DFT results

We ran DFT (PBEsol) on a sheet of Ga2TeSe (+0.5% biaxial strain in its plane) and found that its strain energy Es is 0.157 meV atom⁻¹ and its average in-plane stress (tensile positive) is 0.364 N/m.

We ran DFT (PBEsol) on HfNbO4 (P21212, #18) and found that its atomic volume is 11.9 A^3/atom.

When ordered Ga0.75Al0.25P0.5Sb0.5 (Pmm2, #25) is calculated with SevenNet-0 (machine-learned potential), the atomic volume is 24.8 A^3/atom.

We ran optB88-vdW on ordered Mg0.5Zn0.5O (P3m1, #156) (P3m1 site ordering, fraction of unlike pairs = 33%) and found that its E_form is -2.36 eV/atom.

We ran PBE+U on V3Cu3O8 (R-3m) and found that its largest local magnetic moment (spin contribution) is 1.310 μB.

When TiPtSi (F-43m, #216) (ε_biax = -0.8% in the (001) plane) is calculated with revPBE, the theoretical energy gap is 0.85 eV.

We ran r2SCAN+rVV10 on MoReS3Se (P3m1, #156) and found that its net spin moment is 0.11 μ_B/atom.

When ordered In0.5GaAl0.5O3 (Cm, #8) (under biaxial strain of +1.5% in the (100) plane, other dimensions fixed) is calculated with SevenNet-l3i5 (machine-learned potential), the strain energy Es is 5.875 meV atom⁻¹ and the avg. in-plane stress (+ = tension) is 5.246 GPa.

We ran HSE06@PBE on SrHgPBr (Pmm2, #25) (uniaxial [010] strain of -1%) and found that its theoretical direct band gap is 1.576 eV.

When TiNbW2Co8 (P3m1) is calculated with DFT (PBEsol), the atomic volume is 11.8 A^3/atom.

We ran PET-OMat-S+D3(BJ) (machine-learned potential) on ordered Sc0.4In0.2Al0.4N (R-3m, #166) and found that its atomic volume is 10.3 A^3/atom.

When Fe2CuNi5 (Pmmm, #47) (ε_biax = +0.5% in the (001) plane) is calculated with EAM (force field), the atomic volume is 11.3 A^3/atom.

We ran HSE06@PBE on alpha-BiI (C2/m configuration 2 prior to optimization) and found that its theoretical direct band gap is 0.920 eV. When it is measured, the band gap is 0.17 eV (roughly, a direct gap, at 80 K, by angle-resolved photoemission, on a single crystal).

We ran DFT (PBE) on LuVSi2 (Cmmm, #65) and found that its cell length a is 5.358 Å, its unit cell dimension b is 18.38 Å and its unit-cell parameter c is 8.191 Å.

When Zr2SSe3 (P3m1) is calculated with rev-vdW-DF2 (remark: doubtful: the gap is so narrow that the bands may be inverted), the effective mass of electrons is 0.47 m_0.

When TiZr2SiO8 (I-4) is calculated with DFT-LDA, the effective mass of electrons is 2.16 m_0.